compound, symmetry, case, expt., method, cell volume per atom [Å^3/atom]
CuZnHgBO4, No. 82, -, -, PBEsol, 10.7
scheelite-type CaMoO4, No. 88, -0.5% biaxial strain in the (110) plane, "unstrained CaMoO4 (I41/a): volume 12.99 Å³/atom (298 K, diffraction)", vdW-DF-C09, 12.6